DFT results

[r2SCAN] tetragonal HfTiNi2Ir4 (space group I4/mmm): net magnetization = 0.00 μB per atom
[r2SCAN+rVV10] cubic CsTcBr3 (space group Pm-3m): net magnetization = 0.00 μB per atom
[r2SCAN] Rb2NaNiO3 (space group Amm2): net magnetization = 0.00 μB per atom
[r2SCAN+rVV10] monoclinic Mn(NH2)2 (space group C2/c): net magnetization = 0.00 μB per atom
[r2SCAN+U] MgCrO4 (space group Cmcm): net magnetization = 0.00 μB per atom
[r2SCAN] hexagonal LaPt3B2 (space group P6/mmm): net magnetization = 0.04 μB per atom
[r2SCAN] BaB2S4 (space group Cc): net magnetization = 0.00 μB per atom
[r2SCAN+rVV10] MgCdSiS4 (space group I-4): net magnetization = 0.00 μB per atom
[r2SCAN] rhombohedral BaSrTh2O6 (space group R3): net magnetization = 0.00 μB per atom
[PBE] cubic Rb2NaScF6 (space group Fm-3m): net magnetization = 0.00 μB per atom
[PBE] PrAl2Si2 (space group P-3m1) (remark: 4f moments left out): net magnetization = 0.00 μB per atom
[PBEsol] monoclinic Na3MoRh2As3 (space group P2_1/m): net magnetization = 0.00 μB per atom
[r2SCAN] orthorhombic CoGeF8 (space group Imm2): net magnetization = 0.00 μB per atom
[r2SCAN] cubic Pb2GaTaO6 (space group Fm-3m): net magnetization = 0.00 μB per atom
[r2SCAN] LuU2N3 (space group I4/mmm) (remark: the magnetic order is undecided): net magnetization = 0.00 μB per atom
[r2SCAN+U] LiV2F6 (space group P-31c): net magnetization = 0.56 μB per atom
[r2SCAN] rhombohedral barium hexafluoroplatinate (space group R-3): net magnetization = 0.00 μB per atom
[r2SCAN+D3] triclinic OsC3O3I3 (space group P-1): net magnetization = 0.00 μB per atom
[r2SCAN] orthorhombic Lu2Ni3Si5 (space group Ibam): net magnetization = 0.00 μB per atom
[PBE] kieserite (MgSO4·H2O): net magnetization = 0.00 μB per atom
[r2SCAN+rVV10] rutile HfO2 (space group P42/mnm): net magnetization = 0.00 μB per atom
[PBE] cubic LaAl (space group Pm-3m): net magnetization = 0.00 μB per atom
[r2SCAN] trigonal W8Re3C6 (space group P-3m1): net magnetization = 0.00 μB per atom
[r2SCAN+rVV10] cubic RbPaS3 (space group Pm-3m): net magnetization = 0.00 μB per atom
[PBE] orthorhombic Sc3CoC4H (space group Immm): net magnetization = 0.00 μB per atom
[r2SCAN+U+rVV10] orthorhombic Cr2VO3(OH)3 (space group P2_12_12_1): net magnetization = 0.00 μB per atom
[r2SCAN] monoclinic ordered Be3As1.5P0.5 (space group C2): net magnetization = 0.00 μB per atom
[r2SCAN+rVV10] triclinic Cs2Li2Al3Cl13 (space group P1): net magnetization = 0.00 μB per atom
[r2SCAN+U+rVV10] monoclinic Mn2(OH)F3 (space group Pm): net magnetization = 0.00 μB per atom
[r2SCAN+U] trigonal SrMnIrO6 (space group P312): net magnetization = 0.00 μB per atom
[r2SCAN] tetragonal aluminum arsenate (space group I-4): net magnetization = 0.00 μB per atom
[r2SCAN] quaternary Heusler MnCoRhSn: net magnetization = 1.29 μB per atom; vs measured: saturation moment per atom 1.208 μB (5 K, SQUID magnetometry)